PBE+D3 gives paraelectric SbSI (Pnma) a formation energy from the elements of -0.36 eV atom⁻¹. When SbSI (phase not stated) is measured, the formation enthalpy is -25.4 kcal/mol, or -0.367 eV/atom (vapour pressure measurement). LAK gives mercury monochloride (HgCl) (I4/mmm, no. 139) a formation energy from the elements of -0.70 eV atom⁻¹. Measurements on it find a formation enthalpy of -264.9 kJ/mol for Hg2Cl2 (calomel, tetragonal, 298 K). vdW-DF3-opt2 gives CaNb2O6 (Pbcn) a formation energy from the elements of -3.08 eV atom⁻¹. Measurements on it find a formation enthalpy of -2664 kJ/mol (powder, 298.15 K). LAK gives RbCuZrS3 (Cmcm, no. 63) a formation energy from the elements of -1.50 eV atom⁻¹.